First-principles data

RhCoP (F4̄3m) | hybrid DFT (HSE06) | cell volume per atom: 12.4 Å³ per atom
V2MoCr (F-43m) | PET-OMat-S (machine-learned potential) | shear modulus (VRH average): 48.52 GPa | modulus of elasticity (Hill average): 135.3 GPa | elastic stiffness constant C11: 331.5 GPa | elastic stiffness constant C12: 154.2 GPa | elastic stiffness constant C44: 31.64 GPa | Poisson's ratio (Hill): 0.394
CaSnS2 (P4/mmm) | DFT (PBEsol) (remark: without LO-TO splitting) | maximum zone-center phonon frequency (no LO-TO splitting): 229 cm-1
L12 Pt3Ag (Pm-3m), +1.6% uniaxial strain along [001] | PET-OMat-S (machine-learned potential) | cell volume per atom: 16.0 Å³ per atom; vs experiment: unstrained Pt3Ag (Pm-3m): volume 14.83 Å³/atom (diffraction)
Ca₂SeH₂ (I4/mmm) | DFT (r2SCAN) | density: 3.187 g/cm3 | mean nearest-neighbour distance: 2.452 Å | length of lattice vector a: 3.745 Å | cell parameter along the c axis: 11.97 Å | ⟨d⟩ from the Ca site to its 4 NNs: 2.278 Å
ordered Hg₀.₇₅Zn₀.₂₅Se₀.₂₅Te₀.₇₅ (Pmm2), biaxial ε_∥ = +1.6%, (001) plane | DFT (r2SCAN) | length of lattice vector a: 4.564 Å | lattice constant b: 9.130 Å | cell parameter along the c axis: 6.232 Å | density: 7.219 g/cm3 | mean nearest-neighbour distance: 2.681 Å | minimum first-shell distance around Zn: 2.648 Å
Zn₂InAl₂ (I4/mmm) | LDA+SOC | average DOS within approximately ±0.2 eV of the Fermi level: 0.278 states/eV per atom
KRbLaYTe₄ (P2/m), +1.6% (001) biaxial strain, out-of-plane dimension fixed | DD-RSH-CAM | calculated minimum direct band gap: 2.642 eV
wurtz-stannite Cu₂CdSiSe₄, +2% strain applied along the [100] axis | PET-OMat-S (machine-learned potential) | lowest ω_opt(Γ) (< 0 if imaginary): 30.75 cm-1
Ca₄YScTe₆ (C2/m) | DFT (r2SCAN) | calculated bandgap: 0.00 eV
Ba₂LaTaO₆ (R3̄) | vdW-DF2 | cell volume per atom: 17.3 Å³ per atom
ordered Na₀.₅Li₀.₅AuPbTe₂ (P2) | optB86b-vdW | CBM effective mass: 0.28 m₀
Rb₂LaBiS₄ (P2/m) | WC | calculated bandgap: 1.94 eV
ordered Cs₀.₂K₀.₂Rb₀.₆F (Cm) | DFT (r2SCAN) | cell volume per atom: 22.6 Å³ per atom
Li₂HgSe₂ (I4/mmm) | DFT (PBEsol) | hole eff. mass (directional harmonic avg.): 0.575 m₀
yttrium orthoniobate (YNbO₄) (C2/m) | DFT (r2SCAN) | formation energy per atom: -3.35 eV per atom
CuIn3Sb2Te2 (P-4m2) | PET-OMAD-S (machine-learned potential) (remark: without LO-TO splitting) | maximum zone-center phonon frequency (no LO-TO splitting): 181 cm-1
SrCa₂O₃ (P3̄m1), at 4 GPa | DFT (PBEsol) | cell volume per atom: 14.2 Å³ per atom
ReCu4In (F-43m) | PET-OMat-S (machine-learned potential) | shear modulus (VRH average): 45.74 GPa | modulus of elasticity (Hill average): 125.0 GPa | elastic stiffness constant C11: 196.4 GPa | elastic stiffness constant C12: 135.9 GPa | elastic stiffness constant C44: 60.35 GPa | Poisson's ratio (Hill): 0.366
GaAlB2Sb4 (Cm) | TASK | calculated bandgap: 0.58 eV
LuAs₂O₄Cl (P4/mmm) | MACE-MPA-0 (machine-learned potential) (remark: without LO-TO splitting) | maximum zone-center phonon frequency (no LO-TO splitting): 557 cm-1
SnPbGe₂Te₆ (P312) | optB86b-vdW | average DOS within approximately ±0.4 eV of the Fermi level: 0.413 states/eV per atom
Ta2VCN2 (Ama2) | AM05 | calculated bandgap: 0.00 eV
TiTa₄NbC₆ (P3m1) | DFT (PBEsol) (remark: without LO-TO splitting) | maximum zone-center phonon frequency (no LO-TO splitting): 692 cm-1
NbWMo2 (P4/mmm) | rSCAN | average DOS within approximately ±0.2 eV of the Fermi level: 0.464 states/eV per atom | mean Fermi velocity ⟨v_F⟩: 7.505 10⁵ m/s
MgAuAs (P6₃mc) | DFT-LDA | average DOS within approximately ±0.2 eV of the Fermi level: 0.188 states/eV per atom
HfZr₂Ti₃Al₆ (C2/m) | rMS-RPBEl | average DOS within approximately ±0.4 eV of the Fermi level: 0.780 states/eV per atom | mixing enthalpy with respect to P4/mmm HfTiAl₂ and P4/mmm ZrTiAl₂: 0.202 meV/atom
Rb₂HfCl₂I₄ (C2/m), +0.5% strain applied along the [100] axis | hybrid DFT (HSE06) | calculated bandgap: 3.37 eV
HfW₂Si₆ (C222) | DFT (r2SCAN) (remark: doubtful) | EPC constant λ: 0.283 | electron mean free path λ (300 K): 9.290 nm
ordered SrSe₀.₅Te₀.₅ (R3̄m) | RPA@r2SCAN | formation energy per atom: -2.17 eV per atom
Ti₂Pt (I4/mmm) | DFT (PBEsol) | bulk modulus B: 177 GPa
TeO3 (R-3c), +0.8% uniaxial strain along [0001] | DFT (r2SCAN) | cell volume per atom: 11.5 Å³ per atom; vs experiment: unstrained TeO3 (R-3c): volume 11.35 Å³/atom (diffraction)